We ran HSE06 on In3GaTe2Se2 in F222 (-2% uniaxial strain along [001]) and found that its theoretical energy band gap is 0.5 eV.
We ran PBE on TaWTi<sub>2</sub>Si<sub>4</sub> in Pmm2 and found that its theoretical energy band gap is 0.0 eV.
When HfSiO<sub>4</sub> in F-43m (biaxially strained by -2.4% in the (001) plane) is calculated with GW (G0W0 from PBE), the theoretical energy band gap is 7.0 eV. When unstrained HfSiO4 (amorphous) is measured, the band gap is 6.0 eV.
When MgSnGe<sub>2</sub>Sb<sub>4</sub> in Cm is calculated with r2SCAN, the lattice parameter a is 11.53 Å, the b lattice parameter is 6.236 Å, the unit-cell parameter c is 8.179 Å, the density is 6.049 g/cm³, the average distance from each atom to its closest neighbor is 2.859 Å and the lattice angle β of the conventional cell is 133.6 degrees.
When beta-quartz SiO<sub>2</sub> (biaxially strained by +1.5% in the (0001) plane) is calculated with MACE-MPA-0+D3(BJ) (machine-learned potential), the cell volume per atom is 14 Å³ per atom. When unstrained SiO2 (P6222) is measured, the volume is 13.23 Å³/atom (diffraction).
We ran PBE on C<sub>2</sub>Si in P3m1 and found that its density is 3.206 g/cm³, its average distance from each atom to its closest neighbor is 1.703 Å, its lattice parameter a is 2.718 Å, its unit-cell parameter c is 16.88 Å and its average distance from the C site to its 4 nearest neighbors is 1.676 Å.
We ran PW91 on LaTiAl<sub>4</sub> in P6/mmm and found that its theoretical energy band gap is 0.0 eV.
We ran HSE06@PBE on Mo<sub>4</sub>S<sub>5</sub>Se<sub>3</sub> in P3m1 (biaxially strained by -1% in the (0001) plane) and found that its theoretical direct band gap is 1.338 eV.
When WO3 in P21/c is calculated with revTPSS, the formation energy per atom is -2.0 eV/atom. In the lab, WO3 (monoclinic, P21/c) shows a formation enthalpy of -842.7 kJ/mol (298 K).
When Ge6SSe2Te3 in C2/m (at 3 GPa) is calculated with PBE, the lattice parameter a is 7.000 Å, the b lattice parameter is 12.12 Å, the unit-cell parameter c is 6.965 Å, the density is 6.016 g/cm³, the average distance from each atom to its closest neighbor is 2.791 Å and the smallest first-neighbour distance of selenium is 2.795 Å.
When Rb2LuAgI6 in Fm-3m is calculated with PET-OMAD-S+D3(BJ) (machine-learned potential), the lowest optical-branch frequency at the BZ center (negative for an imaginary mode) is -40.39 cm^-1.
When Tl2Cd2CuO6 in I4/mmm is calculated with PBE, the cell volume per atom is 14 Å³ per atom.
When 3C-SiC in F-43m is calculated with HSE06@PBE, the theoretical energy band gap is 2.3 eV. Experiment gives it a band gap of 2.39 eV (3C, 298 K).
We ran PBE0 on cubic GaP (at the lattice parameters of AlP) and found that its theoretical energy band gap is 3.0 eV. When unstrained GaP (sphalerite, F-43m) is measured, the band gap is 2.24 eV (298 K).
When NiAl<sub>2</sub> in Immm (biaxially strained by -1.6% in the (001) plane) is calculated with r2SCAN (remark: without LO-TO splitting), the highest optical phonon frequency at Γ is 447 cm^-1.
When a sheet of CdI2 (+2.25% biaxial strain in its plane) is calculated with SCAN, the lowest optical-branch frequency at the BZ center (negative for an imaginary mode) is 53.25 cm^-1.
When CdZn<sub>3</sub>S<sub>3</sub>Te in Pmm2 (at the lattice parameters of CdSn<sub>3</sub>S<sub>3</sub>Te) is calculated with PBEsol, the average distance from each atom to its closest neighbor is 2.479 Å and the average distance from the Zn site to its 6 nearest neighbors is 2.949 Å.
We ran PBEsol on a two-dimensional (2D) nanosheet of ReTe<sub>2</sub> and found that its lowest optical-branch frequency at the BZ center (negative for an imaginary mode) is 124.9 cm^-1.
We ran PBE on CuAl<sub>7</sub> in P-6m2 and found that its cell volume per atom is 16 Å³ per atom.
We ran Stillinger-Weber (force field) on CdHgTe<sub>2</sub> in P3m1 ([11-20] axis strained uniaxially by -1%) and found that its cell volume per atom is 34 Å³ per atom.
We ran r²SCAN+rVV10 on Fe<sub>2</sub>Co<sub>3</sub>Ni<sub>3</sub> in P-4m2 (biaxially strained by -2.4% in the (001) plane) and found that its total magnetic moment per atom is 1.6 μ_B/atom.
When VTe<sub>2</sub> in P-3m1 is calculated with r²SCAN+rVV10, the total magnetic moment per atom is 0.5 μ_B/atom.
We ran PBE on TiVO<sub>4</sub> in I-4m2 and found that its formation energy per atom is -2.7 eV/atom.
We ran MACE-MPA-0 (machine-learned potential) on Ba<sub>4</sub>Bi<sub>3</sub> in I-43d and found that its formation energy per atom is -0.9 eV/atom.